Calculated properties

PBE predicts that Sr2ZrSnO6 (space group P4/m, tetragonal) has a theoretical bandgap of 3.05 eV.
PBE gives BaHgF4 (space group R-3m, rhombohedral) (on the lattice of BaCdF4) a theoretical bandgap of 2.26 eV.
PBEsol predicts that Hf5ZrN6 (space group P2/m, monoclinic) (-1% biaxial strain in the (001) plane) has a theoretical bandgap of 0.00 eV.
HSE03 gives a 2D slab of B2PN (-3% biaxial strain in its plane) a theoretical bandgap of 2.21 eV.
HSE06 predicts that LaTaO4 (space group Cmmm) (on the lattice of YTaO4) has a theoretical bandgap of 3.89 eV.
r2SCAN predicts that GeSiO4 (space group C2, monoclinic) (+1.5% uniaxial strain along [001]) has a theoretical bandgap of 5.04 eV.
HSE06@PBE gives wurtzite indium phosphide (-0.8% uniaxial strain along [1-100]) a theoretical bandgap of 1.40 eV. Measurements on InP (P63mc) find a band gap of 1.42 eV (nanostructure, 300 K, photoluminescence).
GFN1-xTB (tight binding) gives a 2D slab of WMoSe4 (-1% biaxial strain in its plane) a theoretical bandgap of 1.77 eV.
HSE06@PBE gives SiGe (space group Pm, monoclinic) (-1.6% uniaxial strain along [010]) a theoretical bandgap of 0.69 eV. Experiment gives Si0.5Ge0.5 (alloy, amorphous) an optical gap of 1.43 eV (film, hydrogenated a-Si,Ge:H, about 50 at.% Ge, magnetron sputtered, Tauc plot).
vdW-DF-cx gives Bi2Sb2S3Se3 (space group R3m) a theoretical bandgap of 0.30 eV.
HSE06 predicts that Sr2TiRuO6 (space group P4/mmm) (at 2 GPa) has a theoretical bandgap of 0.00 eV.
PBE0@PBE predicts that Sr2OSe (space group R-3m) (on the lattice of Sr2OTe) has a theoretical bandgap of 3.32 eV.
HSE06@PBE gives GaB5N6 (space group P-62m) (-1.6% biaxial strain in the (11-20) plane) a theoretical bandgap of 5.20 eV.
HSE06@PBE predicts that LaYAl2O6 (space group P4/mmm, tetragonal) has a theoretical bandgap of 4.86 eV.
GW (G0W0@PBE) predicts that silver metaphosphate (space group R3m, rhombohedral) has a theoretical bandgap of 3.20 eV.
HSE06@PBE gives FeSi-type ruthenium monosilicide (space group P213, cubic) (+1.5% uniaxial strain along [111]) (remark: doubtful: the step to a band edge, which was taken from another method's bands, may not hold here) a theoretical bandgap of 0.32 eV. In experiments on unstrained RuSi (P213), the band gap is 0.31 eV (activated resistivity).
HSE06 predicts that 2H delafossite YCuO2 has a theoretical bandgap of 4.06 eV. Experiment gives YCuO2 (phase not stated) an optical gap of 3.5 eV.
PBE+D3 gives K2ClBr (space group P4/mmm, tetragonal) a theoretical bandgap of 4.62 eV.
BLYP+D3(BJ) predicts that Bi3Se4Br (space group C2/m) (+1.6% uniaxial strain along [010]) has a theoretical bandgap of 0.95 eV.
GW (G0W0@PBE) predicts that Li4Br3Cl (space group Pm-3m, cubic) (+1.12% shear strain between [001] and [110]) has a theoretical bandgap of 7.40 eV.
GW (G0W0@PBE) predicts that HfSnO4 (space group Cmmm) (+2.4% uniaxial strain along [001]) has a theoretical bandgap of 3.85 eV.
PBE0@PBE predicts that Pb4S2SeTe (space group Pmm2, orthorhombic) (at 4 GPa) (remark: doubtful: the k-points may have missed a band edge, or a crossing of bands) has a theoretical bandgap of 0.91 eV.
HSE06 gives TaLiS2 (space group P63/mmc, hexagonal) a theoretical bandgap of 0.60 eV.
HSE06@PBE gives Ga4AlN5 (space group I-4, tetragonal) a theoretical bandgap of 3.51 eV. Experimentally, Al0.2Ga0.8N (alloy, P63mc) has a band gap of 3.81 eV (film, photoluminescence peak).
SCAN predicts that zirconia (space group P21/c, monoclinic) (on the lattice of TiO2) has a theoretical bandgap of 4.74 eV. When ZrO2 (phase not stated) is measured, the band gap is 5.8 eV (gate oxide).
HSE06 predicts that a 2D slab of MoSeTe has a theoretical bandgap of 1.77 eV.
GW (G0W0@LDA) gives cesium magnesium fluoride (space group Pm-3m, cubic) a theoretical bandgap of 10.41 eV.
PW91 gives Li5CdAg6Sn4 (space group Fmm2, orthorhombic) (-3% uniaxial strain along [001]) a theoretical bandgap of 0.00 eV.
PBE0@PBE predicts that bismuth indate (space group C2/m, monoclinic) has a theoretical bandgap of 3.37 eV.
LDA predicts that GeZr3O8 (space group R-3m, rhombohedral) (on the lattice of HfZr3O8) has a theoretical bandgap of 1.94 eV.
PBEsol predicts that GeSi3 (space group Imm2, orthorhombic) (+1.5% biaxial strain in the (010) plane, other dimensions held) has a theoretical bandgap of 0.28 eV.
r2SCAN gives palladium silicide (space group Fm-3m, cubic) (+1.5% biaxial strain in the (001) plane) a theoretical bandgap of 0.00 eV. Measurements on unstrained Pd2Si (P-62m) find a band gap of 0 eV (a metal, no gap).